Simulation summary

- LiCd2SbI2 [I-4m2]: r2SCAN+rVV10 ΔEf -0.63 eV/atom
- iron tetraphosphide (FeP4) [C2/c]: DFT (r2SCAN) ρ 4.11 g cm⁻³, formation energy ΔEcp relative to the most competing phases 14 meV per atom, cohesive energy of the solid 3.98 eV/atom; vs observed: FeP4 (monoclinic, P21/c): density 4.13 g/cm³ (298 K, X-ray density)
- Re3SnSbAs5 [Fmm2]: r2SCAN, of the electrons alone, at long wavelengths refractive index anisotropy (Δn) 0.029, optical refractive index 4.688
- HfPtSn [F-43m]: r2SCAN+rVV10 volume per atom 21.1 Å³ per atom; vs observed: volume 20.94 Å³/atom (diffraction)
- Li2Pd2Sn [R3m]: DFT (r2SCAN) flat-surface absorptance averaged over the solar spectrum 34 %, plasmonic FOM (−Re ε/Im ε) at 633 nm 0.54, optical reflectance for 633 nm light 61 %, daylight transmittance at a film thickness of 10 nm 36 %, polarization contrast in reflectance at 633 nm 20 points, middle principal plasma frequency normalised by the highest 1
- TlAgZrTe3 [Cmc21]: DFT (r2SCAN) ion-clamped dielectric constant 13.88, lowest optical phonon frequency 23 1/cm, maximum zone-center phonon frequency with LO-TO splitting 203 1/cm, maximum principal refractive index n_max 4.04, ⟨Z*⟩(Tl) 2.53 e
- Cs2P3 [Fmmm]: r2SCAN+rVV10 (remark: without LO-TO splitting) highest optical phonon frequency at Γ 524 1/cm; vs observed: highest zone-centre phonon 507 cm⁻¹ (Raman and IR spectra)
- Re2BeSi [Fm-3m]: DFT (r2SCAN) volume per atom 12.2 Å³ per atom
- CuAuS [Cmcm]: hybrid DFT (HSE06) calculated smallest direct gap 1.22 eV
- Cs2BaSnTe4 [I-42m]: r2SCAN+rVV10 volume per atom 42.5 Å³ per atom
- NaOH·2H2O [Cm]: DFT (r2SCAN) ion-clamped dielectric constant 2.22
- beta-GaO(OH) [Pmn21]: DFT (r2SCAN) electronic dielectric permittivity εel (r2SCAN meta-GGA) 3.64
- TaWB3 [Cmcm], wavelength: 450, thickness: 10: PBEsol, from the optical spectrum free-carrier plasma frequency ωp 5.64 eV
- Li2BeF4 [Pnma]: hybrid DFT (HSE06) calculated smallest direct gap 11.05 eV
- Pd6Pt9P2 [R-3]: DFT (r2SCAN) ΔEf -0.18 eV/atom
- SrMgIn3 [I-4m2]: r2SCAN, from the optical spectrum free-carrier plasma frequency ωp 4.26 eV